Calculated properties

Cs2KLaF6 in Fm-3m by DFT-HSE06 => calculated band gap 8.10 eV
TlF in Fm-3m by DFT-HSE06 => calculated band gap 3.06 eV
NaAu(IO3)4 in C2 by DFT-HSE06 => calculated band gap 3.75 eV [lab value: NaAu(IO3)4 (P1): band gap 2.6 eV]
Zn2P2Se6 in P-31c by DD-RSH-CAM with spin-orbit coupling => calculated band gap 2.55 eV
Rb2HgF4 in I4/mmm by DFT-HSE06 => calculated band gap 3.62 eV
Y2AlSi3 in P6/mmm by DFT-PBEsol => calculated band gap 0.00 eV
gamma-NH4Br by DFT-HSE06 => calculated band gap 5.59 eV
CsY(TeO3)2 in P-3 by DFT-HSE06 => calculated band gap 4.70 eV
NaSr4Nb3O12 in R-3 by DFT-r2SCAN => calculated band gap 3.39 eV
Bi2CdTcO6 in R3 by vdW-DF3-opt2 => calculated band gap 0.74 eV
Bi2PoSe2 in R-3m by DFT-HSE06 => calculated band gap 0.77 eV
CsPd2Se3 in R-3m by DFT-HSE06 => calculated band gap 1.31 eV